First-principles data

r2SCAN run on orthorhombic Mn4Sc3Ge4 [Immm], (121) slab finished: work function = 4.1 eV
r2SCAN run on orthorhombic Ti3SiO [Cmcm] finished: calculated band gap = 0.0 eV
r2SCAN run on HgAl2Sb2O7 [R32] finished: volume = 15 Å³/atom
r2SCAN run on monoclinic RbCO2F [P21/m] finished: volume = 18 Å³/atom
r2SCAN+rVV10 run on hexagonal SiP [P63/mmc] finished: magnetic moment = 0.0 μB/atom
r2SCAN run on monoclinic Ta2Ti3C4 [C2/m] finished: volume = 12 Å³/atom
HSE06 run on 4H-ZnS [P63mc] finished: calculated band gap = 3.4 eV [measured: band gap = 3.85 eV (4H)]
r2SCAN run on rhombohedral Fe5Si3 [R-3m] finished: shear modulus = 155 GPa, Young's modulus = 386 GPa [measured: Fe5Si3 (P63/mcm): Young's modulus = 225 GPa (polycrystal, 273 K, flexural resonance)]
HSE06 run on K3SbS3 [P213] finished: calculated least direct gap = 3.65 eV
r2SCAN run on cubic Co5U [F-43m] finished: density = 11.27 g/cm³, energy above competing phases = 100 meV/atom, cohesive energy = 4.80 eV/atom, states at Fermi level = 1.31 per eV per atom
HSE06+D3 run on orthorhombic SiSe [Cmc21] finished: bulk modulus in HSE06 = 33 GPa, shear modulus in HSE06 = 24 GPa, Young's modulus in HSE06 = 59 GPa
r2SCAN run on painite (CaAl9ZrO18B) finished: bulk modulus = 219 GPa